First-principles data

GGA-PBEsol predicts that the Li-Nb-Ir-In compound LiNbIrIn in #216 has a mean electron mass of 0.32 m_e. r2SCAN meta-GGA gives Na4HgSb2 (sodium mercury antimonide) in #166 (remark: doubtful) a mean electron mass of 0.20 m_e. r2SCAN meta-GGA gives Ba3MgO4 in P63/mmc a mean electron mass of 0.30 m_e. r2SCAN meta-GGA predicts that Cs2SbO3F in #107 (remark: doubtful) has a mean electron mass of 0.50 m_e. GGA-PBEsol gives Ca2AlTaO6 (calcium aluminum tantalum oxide) in #225 a mean electron mass of 0.73 m_e. HLE16 predicts that KLuRuH6 in F-43m has a mean electron mass of 0.80 m_e. r2SCAN meta-GGA predicts that SrCaC4N4S4 in C2 (remark: doubtful) has a mean electron mass of 1.54 m_e. GGA-PBEsol gives CuYOS in #166 (remark: doubtful) a mean electron mass of 0.94 m_e. r2SCAN+D3(BJ) gives CuC4N3 in Ima2 (remark: doubtful: it relaxed to a cell whose proportions differ from the given one's by over 8%) a mean electron mass of 2.00 m_e. r2SCAN+D3(BJ) gives CuAu-type CuInS2 a mean electron mass of 0.08 m_e. In experiments on CuInS2 (I-42d), the electron mass is 0.16 m_e. GGA-PBEsol gives SrBiF5 (strontium bismuth fluoride) in #15 a mean electron mass of 1.35 m_e. GGA-PBEsol gives Hg2Mg5S6Se in #44 a mean electron mass of 0.21 m_e.